{"compound": "α-Hf", "method": "LDA", "mean atomic volume [Å3/atom]": 20.7, "expt.": "volume 22.38 Å³/atom (diffraction)"}
{"compound": "VCoSi", "space_group": "Pnma", "system": "+3.38% shear strain between [001] and [010]", "method": "LDA", "density of electronic states g(E) within roughly 0.4 eV on either side of the Fermi level [states/eV per atom]": 0.760}
{"compound": "Co6ZrSnGe5", "space_group": "P-6m2", "method": "PET-OMat-S (machine-learned potential)", "remark": "without LO-TO splitting", "maximum zone-center phonon frequency (no LO-TO splitting) [cm-1]": 352}
{"compound": "hexagonal CoCuSn2", "space_group": "P-6m2", "method": "GGA-PBE", "heat of formation [eV/atom]": -0.01}